With DFT (PBEsol), we obtain for Al₃Rh₂Ir (C2/m) (-3.6% (001) biaxial strain, out-of-plane dimension fixed) (remark: doubtful) an energy relative to the unstrained cell of 64.61 meV/atom.
Calculations on monoclinic ZrO2 (P21/c) (+2% uniaxial strain along [001]) with HSE06@PBE yield a calculated smallest direct gap of 5.664 eV. In the lab, unstrained ZrO2 (monoclinic, P21/c) shows a smallest direct gap of 5.3 eV (electron energy loss spectroscopy).
With SevenNet-0 (machine-learned potential), we obtain for MoHf₂N₃ (P3̄m1) a lowest optical phonon at the zone centre (negative if imaginary) of 63.66 cm⁻¹.
Calculations on VNb (Cmmm) with DFT (PBE) yield a volume of 15.9 Å³ per atom.
With DFT-LDA, we obtain for an isolated sheet of Sn₂SeS a formation energy of -0.36 eV per atom.
Calculations on PbHfSr₂O₆ (C2/m) with LAK yield an electron effective mass of 0.41 electron masses.
Calculations on KNiF4 (C2/m) with PBE+U yield a volume of 13.9 Å³ per atom.
Calculations on rock-salt SrSe (+2.4% strain along [001], no Poisson relaxation) with PBE0 yield a calculated smallest direct gap of 4.445 eV. Measurements on unstrained SrSe (NaCl structure, Fm-3m) find a smallest direct gap of 4.47 eV (2 K, at X).
With DFT (PBE), we obtain for AlMo₄S₈ (F4̄3m) ((001) biaxial strain, ε = -1.5%) a calculated band gap of 0.00 eV.
With DFT (PBE), we obtain for Hf3ZrO8 (P-42m) (remark: doubtful: it includes the strain energy of another functional's geometry) a formation energy of -3.49 eV per atom.
Calculations on delafossite AgTaN2 (R-3m) (-1% biaxial strain in the (0001) plane) with r2SCAN meta-GGA yield a volume of 13.3 Å³ per atom.
Calculations on AgAlSSe (Cc) with r2SCAN meta-GGA yield a lattice constant a of 8.280 Å, a lattice constant b of 8.295 Å, a lattice constant c of 6.674 Å, a density of 4.481 g/cm³, a mean distance to the nearest neighbour of 2.363 Å and a β of the conventional cell of 127.3 °.